1. double perovskite Sr2AlTaO6 in Fm-3m: DFT-PBEsol (remark: without LO-TO splitting) highest zone-center phonon frequency 859 cm-1
2. La3Y3Zn3AlGa2 in Imm2: TM density of states within about 0.4 eV of the Fermi level 0.748 states/eV per atom
3. CaGa2Se2Te2 in C2: r2SCANh calculated band gap 2.76 eV
4. HgSnSe in Cmme, -1% biaxial strain parallel to (001): DFT-r2SCAN calculated band gap 0.00 eV
5. Li2MgHgN2 in R3m: DFT-PBEsol bulk modulus 94 GPa
6. tetragonal iron hemiboride in I4/mcm: SevenNet-l3i5 (machine-learned potential) formation energy -0.38 eV/atom; vs experiment: formation enthalpy -71.2 kJ/mol (tetragonal)
7. SnHfSi2O7 in C2: r2SCAN+D3(BJ)-ATM highest zone-centre vibration of the computed cell 1028 cm⁻¹
8. SrCaGa in P4/nmm: HSEsol lowest optical phonon at the zone centre (negative if imaginary) 66.90 cm⁻¹
9. SrPd in Cmcm: DFT-HSE06 volume 27.6 Å³/atom
10. Au4Ag3 in I4/mmm: DFT-HSE06 volume 17.6 Å³/atom
11. W2Ni in I4/mcm: MACE-MPA-0 (machine-learned potential) volume 14.1 Å³/atom
12. Ba2CaGaO in P4/mmm: DFT-PBEsol volume 27.8 Å³/atom
13. A15 V3Ge in Pm-3n, uniaxial [110] strain of +2.4%: DFT-HSE06 density of states within about 0.2 eV of the Fermi level 0.851 states/eV per atom, energy relative to the unstrained cell 2.656 meV/atom, uniaxial stress, positive in tension 4.725 GPa
14. ordered Mo0.75W0.25O3 in P1: BEEF-vdW hole mass (harmonic mean over directions) 1.926 m_e, energy of mixing from WO3 and MoO3 in the P21/c structure 3.929 meV/atom
15. manganese monotelluride in Cmc2_1: vdW-DF-C09 largest spin moment on one atom 4.197 μB; vs experiment: MnTe (hexagonal NiAs type, P63/mmc): ordered moment 4.8 μB (for Mn, neutron diffraction)
16. C49 TiSi2 in Cmcm, +3% uniaxial strain along [001]: WC calculated band gap 0.00 eV; vs experiment: unstrained TiSi2 (C49, Cmcm): band gap 0 eV (metallic, no gap)
17. Ge4Sn2SeTe5 in P3m1: MACE-MPA-0 (machine-learned potential) volume 29.3 Å³/atom
18. Sc2Zr2SiGe3As4 in Fmm2: DFT-PBEsol bulk modulus 105 GPa
19. alpha-platinic oxide in P-3m1: LDA+U (remark: doubtful: it relaxed to a cell whose proportions differ from the given one's by over 8%) lowest optical phonon at the zone centre (negative if imaginary) 523.0 cm⁻¹
20. Sn2PtSe6 in P-31m: DFT (LDA) formation energy -0.39 eV/atom
21. Sc2CF2 in R-3m: optB88-vdW (remark: doubtful) hole mass (harmonic mean over directions) 1.117 m_e
22. KZn2BO3Cl2 in R32, +1.5% biaxial strain parallel to (0001): DFT (LDA) volume 19.5 Å³/atom
23. Cs2TiF4Cl2 in C2/m, -0.8% biaxial strain in the (001) plane: DFT-PBEsol lattice constant b 6.797 Å, mean distance to the nearest neighbour 2.242 Å, shortest distance from F to its first shell of neighbours 1.855 Å, longest distance from F to its first shell of neighbours 1.855 Å
24. SrGe2S3 in P-3m1: GW (G0W0 from PBE) calculated smallest direct gap 1.434 eV
25. Ag3Ga in Pm-3m: DFT-r2SCAN density of states within about 0.2 eV of the Fermi level 0.310 states/eV per atom, mean Fermi velocity 11.61 10⁵ m/s, Drude plasma energy (mean over directions) 8.403 eV, resistivity times mean free path, ρλ (mean over directions) 8.664 10⁻¹⁶ Ω m²
26. CaPtCu2 in R3m: DFT-PBEsol (remark: without LO-TO splitting) highest zone-center phonon frequency 247 cm-1
27. In2GaSbAs2 in Imm2: r2SCAN0 calculated band gap 1.20 eV
28. KRhS2 in R-3m: DFT-PBEsol bulk modulus 72 GPa
29. silver(I) dicyanamide in Cmcm: G0W0+BSE binding energy of the lowest direct exciton 0.657 eV, energy of the lowest bright exciton 4.318 eV, refractive index at 589 nm with excitons 2.048
30. SrHf2Pt2 in I4/mmm: DFT-PBEsol volume 22.8 Å³/atom
31. Ta3AlB8 in P6/mmm: PET-OMAD-S (machine-learned potential) (remark: without LO-TO splitting) highest zone-center phonon frequency 866 cm-1
32. ordered ScSb0.5As0.5 in R-3m: DFT-r2SCAN volume 22.9 Å³/atom